First-principles data

| Compound | Space group | System | Theory | Remark | Result | measured |
|---|---|---|---|---|---|---|
| Ag2 Br1 I1 | - | 2D sheet | DFT (r2SCAN) | doubtful | E_vac − E_VBM 6.3 eV | - |
| Fe2PdB2 | P4/mbm | - | HISS | - | net magnetization 1.2 μB/atom | - |
| C10H2Cl2O2S2 | C2/c | - | rVV10 | doubtful | m_e* 3.64 m₀ | - |
| Pd11 Zr9 | I4/m | - | rSCAN | - | density of states within about 0.4 eV of the Fermi energy 0.795 states/eV per atom | - |
| Au1 F1 Pb1 Se1 | P4/nmm | - | vdW-DF3-opt1 | without LO-TO splitting | highest phonon wavenumber at q = 0 (without LO–TO splitting) 241 cm-1 | - |
| Bi1 Cl6 Cs2 Li1 | Fm-3m | in the unit cell of Cs2LiInCl6 | hybrid DFT (HSE06) | - | calculated band-gap energy 4.6 eV | - |
| C4 Si1 | R3m | under uniaxial strain of +2.4% in the [0001] direction | DFT (r2SCAN) | - | average lateral strain -0.220 % | - |
| C22H14N2 | P21/c | external pressure of 6 GPa | HSE06+D3(BJ) | - | minimum optical phonon frequency ω_min at the Γ point (imaginary modes negative) 63.47 cm-1 | - |
| MgHg4S2Se3 | R3m | -1.5% biaxial strain in the (0001) plane | hybrid DFT (HSE06) | - | calculated E_g (direct) 0.339 eV | - |
| Hf1 S1 Te1 | R-3m | - | SCAN+rVV10 | - | calculated band-gap energy 0.0 eV | - |
| Ca3 Cu2 O5 | Immm | - | SevenNet-l3i5 (machine-learned potential) | - | bulk modulus B_0 110 GPa | - |
| AuSn4 | I41/a | - | MACE-MPA-0 (machine-learned potential) | - | V/N 27 Å3/atom | AuSn4 (Aea2): volume = 24.84 Å³/atom (diffraction) |
| Ca1 O6 Ru2 Sr1 | P4/mmm | - | DFT (r2SCAN) | - | power reflection coefficient at 589 nm 9.071 %; refractive index n (λ = 589 nm) 1.825; k (589 nm) 0.219; refractive index n (λ = 193 nm) 1.863 | - |
| Hf1 Pt2 Se6 | C2/m | - | r2SCAN+rVV10 | - | direction-averaged hole mass m_h (harmonic mean) 0.678 m₀ | - |
| Fe1 La2 Li1 O6 | R-3 | under uniaxial strain of +0.75% in the [0001] direction | hybrid DFT (HSE06) | not the ground state | net magnetization 0.3 μB/atom | - |
| C10H4As2S2 | P21/c | - | r2SCAN+D4 | - | E_form 0.3 eV atom⁻¹ | - |
| Pb2 Si13 Sn1 | P-42m | +2.4% equibiaxial strain in (001) | hybrid DFT (HSE06) | - | calculated band-gap energy 0.4 eV | - |
| C12H16CdN2Se8 | C2/m | - | rVV10 | - | E_form 0.1 eV atom⁻¹ | - |
| Hg1 Pb1 Se4 Sn2 | Imma | Imma ordering, 46% unlike pairs | DFT (PBEsol) | - | V/N 26 Å3/atom | - |
| Cd3 Hg2 Se6 Zn1 | P3m1 | in the unit cell of Cd3Hg2ZnS6 | DFT-LDA | doubtful: the gap is so narrow that the bands may be crossed or inverted | calculated E_g (direct) 0.120 eV | - |
| Br3 Y1 | R-3 | - | rVV10 | - | bulk modulus B_0 14 GPa | - |
| Ba1 F6 Se1 | C2 | in the unit cell of BaSF6 | HSE06+BSE | - | 50th-percentile optical transition energy 9.478 eV | - |
| face-centered cubic Ni | - | - | DFT-LDA | - | atomic orbital magnetic moment (most magnetic element) 0.045 Bohr magnetons | - |
| Cu7 Ir1 | P4/mmm | sheared by +1.8% between the [100] and [001] axes | DFT (r2SCAN) | - | density of states within about 0.2 eV of the Fermi energy 0.423 states/eV per atom; elastic strain energy 1.211 meV atom⁻¹; shearing stress 1.778 GPa | - |
| F6 Ge1 Sr1 | R-3 | - | DFT (PBEsol) | - | unit-cell parameter a 5.513 angstrom; c-axis lattice parameter 14.61 angstrom; density ρ 3.554 g/cm3; mean nearest-neighbour distance 1.885 angstrom | - |
| Co1 H6 Na1 Sr1 | F-43m | - | DFT (PBEsol) | - | G_VRH 26.36 GPa; E_VRH 65.41 GPa; C11 79.39 GPa; C12 23.40 GPa; C44 25.32 GPa | - |
| Ca3 N1 P2 Y1 | Immm | - | GW (G0W0@HSE06) | - | calculated band-gap energy 1.7 eV | - |
| F1 N1 Si1 Sn1 Zn6 | F-43m | - | vdW-DF3-opt1 | - | V/N 15 Å3/atom | - |
| CuAu-ordered CuInS2 | P-4m2 | -0.8% equibiaxial strain in (001) | rMS-RPBEl | - | V/N 22 Å3/atom | unstrained CuInS2 (I-42d): volume = 21.04 Å³/atom (diffraction) |
| Au1 Na3 Te2 | I4132 | - | DD-r2SCANH | - | calculated E_g (direct) 3.590 eV | - |
| Cl6 Cr1 Mg1 Rb1 | P312 | - | DFT (PBEsol) | - | net magnetization 0.3 μB/atom | - |
| Tm3PbGe | Pm-3m | - | PET-OMat-S (machine-learned potential) | - | longitudinal acoustic velocity (polycrystalline average) 3.265 km s⁻¹; shear sound speed (polycrystalline) 1.837 km s⁻¹; Debye temperature from elastic constants 195.8 K | - |